Calculated properties

ordered Hf₀.₅Ti₀.₅O₂ (P4̄2₁m, No. 113) ((001) plane strained biaxially by -0.8%) was studied in MS2, where its volume per atom equals 11.3 Å³ per atom. Within r²SCAN, Ti₄RuCo₄Ni (P4/mmm, No. 123) ((001) plane strained biaxially by -0.75%) is found to have a volume per atom of 12.5 Å³ per atom. CsAgO (I4/mmm, No. 139) was studied in BEEF-vdW, where its volume per atom equals 29.4 Å³ per atom. In experiments on it, the volume is 26.96 Å³/atom (diffraction). Within r²SCAN, P₄Te₃ (R3̄m, No. 166) is found to have a bulk modulus B0 of 28 GPa. LuFeSi (P-62m) was studied in r²SCAN, where its net magnetization equals 0.92 μ_B/atom. Within HSE06, chalcopyrite AgAlS₂ is found to have a lattice parameter a of 5.737 Å, a lattice parameter c of 10.38 Å, a crystallographic density Dx of 3.870 g/cm3, an avg. NN distance rNN of 2.338 Å, a shortest S–X distance (X in the first shell) of 2.258 Å and a first-shell S bond distance (max.) of 2.576 Å. As measured, it has a = 5.707, c = 10.28 Å (chalcopyrite, 298 K) and a density of 3.94 g/cm³ (chalcopyrite). Cu₃AsTe₄ (I4̄2m, No. 121) (+3% shear deformation between [110] and [001]) was studied in BEEF-vdW, where its calculated band gap Eg equals 0.00 eV. Within r²SCAN+D3(BJ), Se (R3̄, No. 148) (pressure: 1.5 GPa) (remark: doubtful) is found to have a hole eff. mass (directional harmonic avg.) of 1.753 m_0. As measured, Se (trigonal, P3121) at ambient pressure has a hole mass of 1.4 m_e (density-of-states).